{"formula": "niobium monophosphide (NbP)", "sg": "Pnma, orthorhombic", "case": "lattice fixed to that of WP", "xc": "DFT-r2SCAN", "remark": "without LO-TO splitting", "top optical phonon [cm-1]": 449, "expt.": "unstrained NbP (non-centrosymmetric body-centred tetragonal (NbAs type), I41md): highest zone-centre phonon = 389.2 cm⁻¹ (single crystal, 300 K, polarized micro-Raman)"}
{"formula": "In₄Ga₂P₃As₃", "sg": "P3m1, trigonal", "case": "under 2 GPa", "xc": "DFT-r2SCAN", "remark": "without LO-TO splitting", "top optical phonon [cm-1]": 376}
{"formula": "indium gallium phosphide (InGa₆P₇)", "sg": "I4̄m2, tetragonal", "xc": "DFT-PBEsol", "remark": "without LO-TO splitting", "top optical phonon [cm-1]": 379}
{"formula": "In₄SSe", "sg": "C2/m, monoclinic", "xc": "rVV10", "remark": "without LO-TO splitting", "top optical phonon [cm-1]": 156}